Computed values

Sc3InO (space group Pm-3m), +0.5% uniaxial strain along [111] by SevenNet-0 (machine-learned potential) -> volume 18 Å³ per atom
Ca2AgAuAs2 (space group No. 187) by r2SCAN-L (remark: doubtful: it includes the strain energy of another functional's geometry) -> energy of formation -0.8 eV per atom
Pd3Au (space group Cmmm) by GGA-PBEsol -> lattice constant a 5.561 Å, lattice constant b 7.846 Å, lattice constant c 2.775 Å, density 14.16 g/cm³, mean distance to the nearest neighbour 2.775 Å
La2Au3Al4Ge (space group No. 115) by vdW-DF-cx (remark: doubtful: it includes the strain energy of another functional's geometry) -> energy of formation -0.7 eV per atom
AgCuHgGeTe4 (space group No. 40) by PET-OMat-S (machine-learned potential) -> bulk modulus 40 GPa
Co3GaAl2 (space group I4/mmm), I4/mmm order with 67% unlike pairs by r²SCAN -> density of states within about 0.4 eV of the Fermi level 0.498 states/eV per atom, energy relative to the P4/mmm order 0.730 meV/atom
In2Se3S2 (space group No. 8) by r²SCAN -> energy of formation -0.4 eV per atom
Sn3CuPd2 (space group No. 167) by r²SCAN -> density 8.891 g/cm³, mean distance to the nearest neighbour 2.664 Å, lattice constant a 7.126 Å, lattice constant c 16.12 Å, mean distance from the Pd site to its 8 nearest neighbours 2.724 Å
GaBSb2 (space group No. 160) by optB86b-vdW -> density of states within about 0.2 eV of the Fermi level 0.071 states/eV per atom
Li6AsP (space group No. 187) by WC -> bulk modulus 36 GPa
TeO2 (space group No. 135) by r2SCAN+D3(BJ) (remark: doubtful: two programs disagree under rev-vdW-DF2) -> calculated smallest direct gap 3.898 eV [experiment: TeO2 (alpha-TeO2 (paratellurite), P41212): smallest direct gap = 3.79 eV (powder, diffuse reflectance spectroscopy)]
NaHSe (space group No. 11), [001]–[010] shear strain: +2.25% by GGA-PBEsol (remark: doubtful) -> hole mass (harmonic mean over directions) 0.561 m_e